DFT results

When Sb2Te3 (R-3m) is measured, the band gap is 0.3 eV (300 K). According to rev-vdW-DF2, Sb2Te3 (P-3m1) has a calculated band-gap energy of 0.20 eV.
At the PET-OMat-S+D3(BJ) (machine-learned potential) level, rhombohedral GaInSSe2 (R3m, No. 160) shows a cell volume per atom of 24.3 Å3/atom.
At the DFT (PBEsol) level, tetragonal Mo2NbTa (P4/mmm, No. 123) shows a directionally averaged resistivity–mean free path product of 6.594 10⁻¹⁶ Ω m², a ρ_0λ within the basal plane of 6.552 10⁻¹⁶ Ω m², a ρ × λ parallel to the c axis of 6.678 10⁻¹⁶ Ω m², a Poisson's ratio from the Hill-averaged bulk and shear moduli of 0.336, a longitudinal sound velocity v_l (polycrystalline) of 5.496 km/s and a transverse sound velocity v_t of the polycrystalline aggregate of 2.734 km/s.
At the HSE06+D3(BJ) level, trigonal SSeTe2Zr2 (P3m1, No. 156) (ε = +1% along [11-20], all other strain components zero) shows a density of states N(E) averaged over approximately E_F ± 0.2 eV of 0.099 states/eV per atom, an E_strain of 0.724 meV per atom and a tension-positive uniaxial stress of 0.922 GPa.
At the r2SCAN meta-GGA level, hexagonal FeSi (P6/mmm, No. 191) (remark: doubtful) shows a spin polarization around the Fermi energy of -37.96 %.
At the DFT (PBEsol) level, monoclinic Ge5Pb (Cm, No. 8) shows a cell volume per atom of 25.7 Å3/atom.
At the CHGNet 0.3.0 (machine-learned potential) level, Ti5Ru (Cmmm) (+3% uniaxial strain along [100], other dimensions held) (remark: doubtful: it relaxed to a cell whose proportions differ from the given one's by over 8%) shows a lowest zone-centre optic mode frequency (negative when imaginary) of -79.59 cm^-1.
At the r2SCAN meta-GGA level, wurtzite BeO (P6_3mc, No. 186) (applied [11-20]–[0001] shear of +5.4%) shows a mean nearest-neighbour distance of 1.630 Å, a shortest Be–neighbor distance in the first coordination shell of 1.630 Å and a largest Be–ligand distance in the first coordination shell of 1.663 Å.
According to DFT (PBEsol), orthorhombic B2NiPr (Amm2, No. 38) (using the PrNiC2 cell parameters) has a magnetic moment per atom of 0.42 μB/atom.
According to HSE06 hybrid DFT, hexagonal NiScZn4 (P-6m2, No. 187) (using the YNiZn4 cell parameters) has a calculated band-gap energy of 0.00 eV.
According to r2SCAN meta-GGA, tetragonal CaS4W (I4_1/a, No. 88) has a m_e* of 0.87 mₑ.
At the r2SCAN meta-GGA level, SbAsO4 (I41md) shows a direction-averaged hole mass m_h (harmonic mean) of 0.870 mₑ.
According to r2SCAN meta-GGA, monoclinic RhTiZn (C2/c, No. 15) has a lowest zone-centre optic mode frequency (negative when imaginary) of 99.00 cm^-1.
According to r2SCAN meta-GGA, monoclinic GeMoSi3V (Cm, No. 8) (biaxially strained by +3% in the (100) plane) has a density of states N(E) averaged over approximately E_F ± 0.2 eV of 0.355 states/eV per atom, an E_strain of 29.29 meV per atom and a mean in-plane stress σ_∥ (positive = tensile) of 11.01 GPa.
At the r2SCAN meta-GGA level, PbHg2Zn2Se5 (I-4m2) shows a m_e* of 0.14 mₑ.
In experiments on unstrained S2Si (I-42d), the volume is 21.34 Å³/atom (diffraction). At the BEEF-vdW level, CdI2-type S2Si (P-3m1, No. 164) (biaxially strained by +3% in the (0001) plane) shows a cell volume per atom of 20.6 Å3/atom.
At the PET-MAD-S 1.6 (machine-learned potential) level, GaAl2N3 (Imm2) (at 12 GPa) shows a κ_l,avg (300 K) of 142.6 W/m·K and a lattice thermal conductivity (κ_xx + κ_yy + κ_zz)/3 at 300 K with one isotope per element of 151.6 W/m·K.
At the PET-MAD-S 1.6 (machine-learned potential) level, cubic NaPd2 (Fd-3m, No. 227) shows a lowest zone-centre optic mode frequency (negative when imaginary) of 78.95 cm^-1.
According to DFT (PBEsol), trigonal Ag3Al6Cu (P-3m1, No. 164) has a lowest zone-centre optic mode frequency (negative when imaginary) of 45.51 cm^-1, a phonon-limited in-plane resistivity ρ_ab at 300 K of 8.277 micro-ohm cm, a phonon-limited resistivity along the c axis at 300 K of 18.55 micro-ohm cm, an electron-phonon coupling strength λ of 0.313 and an electron mean free path at 300 K of 15.54 nm.
At the GLLB-SC level, orthorhombic Al2BN3 (Cmc2_1, No. 36) shows a calculated minimum direct energy gap of 7.472 eV.
Experimentally, unstrained Bi2O3 (P-421c) has a volume of 16.91 Å³/atom (diffraction). According to DFT (PBEsol), HP-Bi2O3 (P31c, No. 159) (biaxially strained by -1.6% in the (0001) plane) has a cell volume per atom of 15.0 Å3/atom.
According to DFT-LDA, tetragonal BaP2Ta2 (I4/mmm, No. 139) has a cell volume per atom of 20.9 Å3/atom.
According to optB88-vdW, HfSn3O8 (P-4m2) (-0.5% uniaxial strain along [001]) has a calculated band-gap energy of 1.84 eV.
According to DFT (PBEsol), hexagonal CaOSZn (P6_3mc, No. 186) has a cell volume per atom of 16.9 Å3/atom.
At the optB86b-vdW level, monoclinic Se2Te (C2, No. 5) (ε = +1.6% along [010], all other strain components zero) (remark: doubtful: it relaxed to a cell whose proportions differ from the given one's by over 8%) shows a lowest zone-centre optic mode frequency (negative when imaginary) of 99.03 cm^-1.
At the r2SCAN+rVV10 level, Sn3Si5 (I-42m) shows a cell volume per atom of 25.1 Å3/atom.
At the HSE06 hybrid DFT level, Ag4Si (Cmmm) shows a calculated band-gap energy of 0.00 eV.
In the lab, unstrained GeBi4Te7 (P-3m1) shows a band gap of 0.22 eV (0 K, intrinsic conductivity against temperature). According to r2SCAN+rVV10, GeBi4Te7 (P-3m1) (-3% biaxial strain in the (0001) plane) has a calculated minimum direct energy gap of 0.972 eV.
At the HSE06 hybrid DFT level, tetragonal CaCuFTe (P4/nmm, No. 129) (biaxially strained by +1.5% in the (001) plane) shows a cell volume per atom of 19.4 Å3/atom.
At the DFT (PBEsol) level, rhombohedral CoCu3NiTa (R3m, No. 160) shows a cell volume per atom of 11.9 Å3/atom.
At the DFT (PBEsol) level, cubic Ba2GaO6Ta (Fm-3m, No. 225) shows a cell volume per atom of 13.0 Å3/atom.
At the DFT (PBEsol) level, orthorhombic Au4CuSn (Cmmm, No. 65) shows a density of states N(E) averaged over approximately E_F ± 0.2 eV of 0.309 states/eV per atom, a ħω_p (directional average) of 7.347 eV and a directionally averaged resistivity–mean free path product of 9.861 10⁻¹⁶ Ω m².